DFT results

DFT-PBEsol predicts that monoclinic K2Sn2S5 (#15) has a volume of 26 Å³ per atom. r2SCAN+D4 gives cubic Ni2NbSn (#225) a volume of 14 Å³ per atom. As measured, it has a volume of 14.74 Å³/atom (diffraction). B3LYP predicts that monoclinic ZnWO4 (zinc tungstate) (#13) has a formation energy of -2.1 eV per atom. In experiments on it, the formation enthalpy is -294.6 kcal/mol (sanmartinite, 298 K). HSE06+D3 gives 3R-copper gallium oxide (remark: the highest polar mode's) a TO phonon at Γ of 648 cm⁻¹. MS2 gives hexagonal Na2O2 (sodium peroxide) (#189) a formation energy of -1.2 eV per atom. When it is measured, the formation enthalpy is -513.2 kJ/mol (hexagonal, 298 K). r2SCANh predicts that 1T-vanadium(II) chloride (remark: in its own antiferromagnetic order) has a magnetic moment of 0.0 μB per atom. revPBE+D3 predicts that Heusler Pd2MnSn has a spin moment of Mn of 3.89 μB. In experiments on Pd2MnSn (Fm-3m), the ordered moment is 4.2 μB (for Mn). r2SCAN0 gives A15 Nb3Ir a volume of 17 Å³ per atom. In experiments on it, the volume is 16.89 Å³/atom (diffraction). AM05 predicts that monoclinic HfB2O5 (#14) has an elastic constant C33 of 443 GPa, an elastic constant C44 of 151 GPa and an elastic constant C66 of 130 GPa. vdW-DF-cx gives L21 Ni2TiGa a magnetic moment of 0.0 μB per atom. r2SCANh predicts that green phase BaTm2CuO5 (remark: in its own antiferromagnetic order; 4f moments left out) has a magnetic moment of 0.0 μB per atom. r2SCANh gives orthorhombic Ba2TiGe2O8 (barium titanium germanate) (#35) a static dielectric constant of 20.